Computed values

r2SCAN gives HgZnGa3As3Se2 in P1, #1 a bulk modulus of 64 GPa.
r2SCAN+rVV10 predicts that Na2VCl6 in P-3 has a bulk modulus of 11 GPa.
Measurements on CoSi (P213) find a bulk modulus of 207 GPa. r2SCAN predicts that CsCl-type CoSi in Pm-3m, #221 has a bulk modulus of 216 GPa.
r2SCAN gives LaHfN2 in R-3m, #166 a bulk modulus of 185 GPa.